Calculated properties

In experiments on Li3Sb (Fm-3m), the smallest direct gap is 3.1 eV (film, optical). According to SCAN, beta-Li3Sb has a calculated lowest direct band-gap energy E_dir of 2.756 eV.